With GFN1-xTB (tight binding), we obtain for VIr7 in Fm-3m a volume per atom of 13.9 Å^3/atom.
Calculations on KBaV2O6 in Fm-3m with HSE yield a volume per atom of 11.3 Å^3/atom.
Calculations on Bi2Se3 (bismuth selenide) in P2_1/m (-1.5% biaxial strain parallel to (100)) with PET-MAD-S 1.6 (machine-learned potential) yield a volume per atom of 31.4 Å^3/atom. Experiment gives unstrained Bi2Se3 (R-3m) a volume of 28.38 Å³/atom (diffraction).
With HSE12s, we obtain for Y3AsSe2 in C2/m a volume per atom of 24.0 Å^3/atom.
Calculations on PtTe in Cmcm with HSE12 yield a volume per atom of 21.5 Å^3/atom. Experimentally, PtTe (P63/mmc) has a volume of 19.93 Å³/atom (diffraction).
With r²SCAN, we obtain for ScAgS2 in P3m1 a volume per atom of 20.9 Å^3/atom.
With MACE-MPA-0 (machine-learned potential), we obtain for Ta4Mo3Pt in Pmmm a volume per atom of 16.9 Å^3/atom.
Calculations on Pb2Hg4Se3S3 in P1 (+2% biaxial strain parallel to (001)) with PET-OMAD-S (machine-learned potential) yield a volume per atom of 29.5 Å^3/atom.
With vdW-DF-cx, we obtain for Cd2Mg2SeTe3 in R3m a volume per atom of 33.0 Å^3/atom.
Calculations on Ba2Bi3 in Immm (-1% biaxial strain parallel to (001)) with r2SCAN+D3(BJ) yield a volume per atom of 38.0 Å^3/atom. In experiments on unstrained Ba2Bi3 (Immm), the volume is 38.43 Å³/atom (293 K, diffraction).
Calculations on Ru2Ga3 in I4/mmm with optB88-vdW yield a volume per atom of 14.5 Å^3/atom.
Calculations on MgTiIrRh in F-43m with r²SCAN yield a volume per atom of 14.5 Å^3/atom.
Calculations on Y4Ir3Pd in P4/mmm with r2SCAN+SOC yield a volume per atom of 20.3 Å^3/atom.
Calculations on Cd2HgSe3 in Imm2 with DFT-LDA yield a volume per atom of 27.1 Å^3/atom.
With SCAN+rVV10, we obtain for Li3SbS4 (lithium thioantimonate) in P-43m (-0.5% biaxial strain parallel to (001)) a volume per atom of 21.1 Å^3/atom.
With GGA-PBEsol, we obtain for OsAsSe in P2_1/c a volume per atom of 17.6 Å^3/atom.